Simulation summary

[PBE] trigonal YLuO3 [#156]: calculated band gap = 4.31 eV
[BLYP] monoclinic SnGeSb2Te5 [#8], +1% isotropic strain within the (010) plane: calculated band gap = 0.00 eV
[PBE+D3(BJ)] trigonal Sn2S3Se [#156]: calculated band gap = 0.51 eV
[HSE06@PBE] BaSrZr2O6 [Amm2], +1% uniaxial strain along [001]: calculated band gap = 5.13 eV
[PBE] orthorhombic WNbO4 [#31], +2.4% isotropic strain within the (001) plane: calculated band gap = 0.00 eV
[r2SCAN0] K2SnTe3 [Cmce], -2.25% biaxial strain in the (010) plane: calculated band gap = 2.47 eV
[PBEsol] orthorhombic Ti2VHfO8 [#65], in the HfNbTi2O8 lattice: calculated band gap = 0.00 eV
[PBE0@PBE] monoclinic Si3Ge3N8 [#6], -0.75% isotropic strain within the (001) plane: calculated band gap = 5.63 eV
[HSE06@PBE] 2H-silicon carbide, ε_[1-100] = +1.2%, uniaxial: calculated band gap = 3.19 eV [expt.: unstrained SiC (2H, P63mc): band gap = 3.2 eV]
[HSE06@PBE] monoclinic Al6As2PSb3 [#8]: calculated band gap = 1.09 eV
[GLLB-SC] orthorhombic Si2CN4 [#41], -2.4% isotropic strain within the (001) plane: calculated band gap = 7.22 eV
[GFN1-xTB (tight binding)] 2H-SiGe, (10-10) biaxial strain, ε∥ = +2.4%, ε⊥ = 0: calculated band gap = 0.36 eV [expt.: Si0.5Ge0.5 (alloy, amorphous): optical gap = 1.45 eV (film, hydrogenated a-Si,Ge:H, about 50 at.% Ge, glow discharge, Tauc plot)]
[WC] rhombohedral Cd3Cu2P10 [#160], +1% uniaxial deformation along [1-100], cell otherwise fixed: calculated band gap = 0.83 eV
[PBEsol] monoclinic NiPtCo2Si4 [#6], (001) biaxial strain, ε∥ = -1.5%, ε⊥ = 0: calculated band gap = 0.00 eV
[PBEsol] rhombohedral AlGaAsSb [#160], ε_[0001] = +1%, uniaxial: calculated band gap = 0.33 eV
[PBEsol] trigonal YAlO3 [#156], +2% isotropic strain within the (0001) plane: calculated band gap = 2.72 eV
[B3LYP] tetragonal TiHfPb2O6 [#99]: calculated band gap = 4.10 eV
[HSE06@PBE] MgSnO2 [P4/nmm]: calculated band gap = 2.13 eV
[optB88-vdW] monoclinic Ge3Sb2Se3Te3 [#12]: calculated band gap = 0.00 eV
[PBEsol] Sc3GaN4 [R-3m], +1.5% uniaxial strain along [11-20]: calculated band gap = 0.24 eV
[LDA] SrMgGe [F-43m]: calculated band gap = 0.93 eV
[PBEsol] monoclinic Zn2MgO3 [#8], Cm ordered phase, 39% dissimilar pairs: calculated band gap = 1.24 eV [expt.: Zn2MgO3 (alloy, P63mc): band gap = 3.99 eV (film, optical transmission)]
[GW (G₀W₀@PBE)] tetragonal TiZrBa2O6 [#99], starting from the monoclinic Cm structure: calculated band gap = 3.92 eV [expt.: TiZrBa2O6 (alloy, Pm-3m): band gap = 3.3 eV (diffuse reflectance)]
[PBEsol] tetragonal Mg2Co3Fe3C2 [#99], ε_[110] = -0.5%, uniaxial: calculated band gap = 0.00 eV
[GW (G₀W₀@PBE)] orthorhombic Mo3WTe8 [#25]: calculated band gap = 0.97 eV
[rev-vdW-DF2] rhombohedral nickel hexachlorostannate [#146], in the NiSnBr6 lattice: calculated band gap = 1.35 eV
[LAK] PbSrHf2O6 [P-6m2]: calculated band gap = 3.17 eV
[WC] tetragonal Co2TaNb [#123]: calculated band gap = 0.00 eV
[revPBE] orthorhombic Ni4As3Bi [#25], -1.5% uniaxial deformation along [100], cell otherwise fixed: calculated band gap = 0.00 eV
[optB88-vdW] trigonal SnSi3C4 [#156]: calculated band gap = 1.15 eV
[HSE03] monoclinic TiSe2O6 [#14], (100) biaxial strain, ε∥ = +3%, ε⊥ = 0: calculated band gap = 3.59 eV
[B3LYP] zinc-blende gallium antimonide, ε_[110] = +2%, uniaxial: calculated band gap = 0.59 eV [expt.: unstrained GaSb (cubic, F-43m): band gap = 0.7 eV (300 K)]